Formula & Symmetry & System & experiment & Theory & Remark & Result \\
\hline
HfZrS2Se2 & - & sheet, -1% biaxial strain in its plane & - & GLLB-SC & - & theoretical energy gap 1.29 eV \\
B$_2$CoNi & No. 11 & - & - & DFT (PBEsol) & - & shortest bond length from Co to its first coordination sphere 2.089 Å; longest Co bond length in the first coordination shell 2.127 Å \\
AlGaO$_3$ & No. 160 & (11$\bar{2}$0) biaxial strain, ε = -0.8% & - & DFT (PBEsol) & - & electron effective mass m* 0.29 mₑ \\
CGe$_2$Si$_5$Sn$_2$ & No. 44 & under 6 GPa & - & PET-MAD-S 1.6 (machine-learned potential) & - & V/N 19.6 A^3/atom \\
ordered CuIn$_{0.5}$Al$_{0.5}$O$_2$ & No. 164 & - & - & SevenNet-0 (machine-learned potential) & - & modulus of rigidity (Hill average) 37.47 GPa; VRH Young's modulus 103.1 GPa; elastic modulus C$_{11}$ 164.8 GPa; elastic modulus C$_{12}$ 84.63 GPa; elastic modulus C$_{13}$ 107.2 GPa; elastic modulus C$_{33}$ 451.1 GPa \\
Zn4S3Se & Pm & - & - & DFT (PBEsol) & - & formation energy from the elements -0.77 eV/atom \\
ordered W$_{0.5}$Mo$_{0.5}$S$_2$ & No. 187 & biaxially strained by +2.25% in the (0001) plane, cell otherwise fixed & - & PBE+D3(BJ) & - & E(ε) − E(0) 15.53 meV atom⁻¹; average of the two in-plane principal stresses (tension taken as positive) 6.085 GPa \\
Si$_2$TiV & No. 65 & - & - & LAK & doubtful & average v$_F$ 3.817 10⁵ m/s \\
PdS$_3$SeW & No. 156 & under 3 GPa & - & rev-vdW-DF2 & - & V/N 18.0 A^3/atom \\
Al$_4$C$_4$Zr & No. 164 & - & - & PET-MAD-S 1.6 (machine-learned potential) & - & V/N 11.8 A^3/atom \\
AuBi$_2$NiTl$_2$ & No. 33 & - & - & DFT (PBE) & - & total magnetic moment per atom 0.00 μ_B/atom \\
rock salt cerium monotelluride & - & - & a = 6.35 Å (rock-salt) & DFT (PBEsol) & - & length of lattice vector a 6.233 Å; mass density 7.345 g/cm³; average nearest-neighbor distance ⟨d$_{NN}$⟩ 3.116 Å \\
Al$_6$Ni$_2$Ru & No. 164 & - & - & DFT (PBE) & - & mean density of states in a window of roughly ±0.2 eV centred on E$_F$ 0.507 states/eV per atom \\
MgP$_2$Ru & No. 160 & - & - & DFT (PBE) & - & formation energy from the elements -0.12 eV/atom \\
NiS$_3$Sb & No. 12 & under 4.5 GPa & - & rVV10 & - & theoretical energy gap 0.00 eV \\
ordered In$_{0.5}$Ga$_{0.5}$S$_{0.5}$Se$_{0.5}$ & - & nanosheet, ε$_{biax}$ = -1.5% in plane & - & DFT (PBEsol) & doubtful & ionization potential (IP) 5.49 eV \\
SnPbSeTe & Pm & - & - & HSE06@PBE & doubtful: the step to a band edge, which was taken from another method's bands, may not hold here & theoretical minimum direct energy gap 0.395 eV \\
Bi$_2$Pt$_2$SrZr & No. 160 & (0001) biaxial strain, ε = +0.75% & - & DFT (PBEsol) & - & lattice strain perpendicular to the (0001) planes -0.891 % \\
LuNbO$_8$Si$_2$ & No. 119 & (001) biaxial strain, ε = -1.5% & - & DFT (PBE) & - & E(ε) − E(0) 5.654 meV atom⁻¹; average of the two in-plane principal stresses (tension taken as positive) -5.594 GPa \\
Cd$_2$Te$_3$Zn & No. 44 & [001] axis strained by +1.5%, remaining dimensions unchanged & - & bond-order (force field) & - & E(ε) − E(0) 1.329 meV atom⁻¹; tension-positive uniaxial stress 0.887 GPa \\
Cu2GaAlO4 & P-3m1 & +2% uniaxial strain along [0001] & - & revPBE+D3(BJ) & doubtful & hole conductivity effective mass (directional harmonic mean) 1.831 mₑ \\
Au$_3$IKN & No. 156 & - & - & DFT (PBE) & doubtful: it includes the strain energy of another functional's geometry & formation energy from the elements 0.15 eV/atom \\
ordered LiGaS$_{0.75}$Se$_{1.25}$ & No. 156 & lattice parameters set to In$_4$Ga$_4$S$_3$Se$_5$ values & - & optB86b-vdW & - & mean density of states in a window of roughly ±0.4 eV centred on E$_F$ 0.307 states/eV per atom \\
Cu2Se & Pn-3m & - & Cu2Se (F-43m): volume = 16.60 Å³/atom (diffraction) & DFT (PBE) & - & V/N 23.8 A^3/atom \\
ordered MnS$_{0.5}$Te$_{0.25}$Se$_{0.25}$ & No. 187 & - & - & MACE-MPA-0 (machine-learned potential) & not the ground state; without LO-TO splitting & highest phonon wavenumber at q = 0 (without LO–TO splitting) 188 cm^-1 \\
C$_7$GeSn$_8$ & No. 156 & (0001) biaxial strain, ε = -0.8% & - & rev-vdW-DF2 & - & length of lattice vector a 3.604 Å; c lattice constant 24.74 Å; mass density 6.601 g/cm³; average nearest-neighbor distance ⟨d$_{NN}$⟩ 2.226 Å; shortest bond length from C to its first coordination sphere 2.196 Å; longest C bond length in the first coordination shell 2.218 Å \\
O$_9$Pb$_3$SnTi$_2$ & No. 6 & (001) biaxial strain, ε = +1.5% & - & DFT (r2SCAN) & - & V/N 13.3 A^3/atom \\
ordered HfVW$_{0.5}$Mo$_{0.5}$ & No. 12 & - & - & SevenNet-0 (machine-learned potential) & - & formation energy from the elements -0.18 eV/atom \\
strontium magnesium tungstate & No. 87 & biaxially strained by +2% in the (001) plane, cell otherwise fixed & unstrained Sr2MgWO6 (I4/m): optical gap = 3.6 eV (onset of absorption, approximate) & DFT (PBEsol) & - & theoretical energy gap 2.95 eV \\
ordered Cd$_{0.5}$Hg$_{0.5}$Te & No. 156 & (0001) biaxial strain, ε = -2% & - & DFT (PBEsol) & - & V/N 33.4 A^3/atom \\
ordered Hf$_{0.25}$Ti$_{0.75}$Si$_2$ & No. 21 & - & - & PET-MAD-S 1.6 (machine-learned potential) & without LO-TO splitting & highest phonon wavenumber at q = 0 (without LO–TO splitting) 406 cm^-1 \\
AlAs$_2$Ga$_5$P$_4$ & No. 8 & - & - & DFT (PBEsol) & without LO-TO splitting & highest phonon wavenumber at q = 0 (without LO–TO splitting) 427 cm^-1 \\